Computed values

1. SrCrFeP2 (I-4m2, no. 119): r2SCAN+SOC magnetization M 0.69 μB per atom
2. SrAu3Ni2 (P6/mmm, no. 191): PBEsol magnetization M 0.04 μB per atom
3. YUO4 (P4/mmm, no. 123), +1.6% biaxial strain in the (001) plane: HSE06 magnetization M 0.17 μB per atom
4. Ni4Pt3 (Imm2, no. 44): PBEsol magnetization M 0.53 μB per atom
5. ZnVAlO4 (Imma, no. 74), spins alternating (110) planes: PBEsol magnetization M 0.00 μB per atom
6. Co3Cu (P-6m2, no. 187), +1.6% biaxial strain in the (0001) plane: LDA magnetization M 1.14 μB per atom
7. Sr2UCu2S5 (C2/m, no. 12), +4.5% shear strain between [001] and [010]: PBEsol+SOC magnetization M 0.17 μB per atom
8. FeNi2B (Pnma, no. 62), +1% biaxial strain in the (001) plane: PBEsol magnetization M 0.69 μB per atom
9. Ba2NiAs2 (I4/mmm): PBEsol+SOC magnetization M 0.22 μB per atom
10. Cr2Se3 (P-31c, no. 163): vdW-DF2 magnetization M 1.20 μB per atom
11. PuOs2Sn2 (I4/mmm, no. 139): mBEEF magnetization M 1.09 μB per atom
12. CeZnGe (P63/mmc, no. 194): PBEsol+SOC magnetization M 0.17 μB per atom
13. VFe (P4/mmm, no. 123): PBEsol magnetization M 0.79 μB per atom; vs lab value: VFe (CuZn type, Pm-3m): saturation moment per atom = 0.49 μB (0 K, ordered state)
14. FeGaO4 (I41md, no. 109), -1.6% biaxial strain in the (001) plane: HSE12s magnetization M 0.00 μB per atom
15. RuCo6Ni2 (Immm, no. 71): GAM magnetization M 1.44 μB per atom
16. Mn3Se4 (Fd-3m, no. 227): MS2 magnetization M 0.43 μB per atom
17. Y2MnNi4P3 (P-4m2): LDA magnetization M 0.32 μB per atom
18. UMn2Ge2 (I4/mmm), +3.6% biaxial strain in the (001) plane: HSE06 magnetization M 2.24 μB per atom; vs lab value: unstrained UMn2Ge2 (I4/mmm): saturation moment per atom = 1.23 μB (single crystal, pulsed-field magnetisation along the easy c axis)
19. Mo2FePt9 (P4/mmm, no. 123), on the lattice of Cr2FePt9: BEEF-vdW magnetization M 0.48 μB per atom
20. FeSnPb2O6 (R-3, no. 148), R-3 order with 0% unlike pairs: HSE06 magnetization M 0.40 μB per atom
21. BaAg2MnO4 (I222, no. 23): MS1 magnetization M 0.38 μB per atom
22. Hf2MnCo3 (R-3m, no. 166), -1.5% biaxial strain in the (0001) plane, other dimensions held: OFR2 magnetization M 0.48 μB per atom
23. PNi2GaO6 (R3, no. 146): PBEsol magnetization M 0.00 μB per atom
24. corundum-type V2O3, +3% uniaxial strain along [11-20]: PBEsol magnetization M 0.43 μB per atom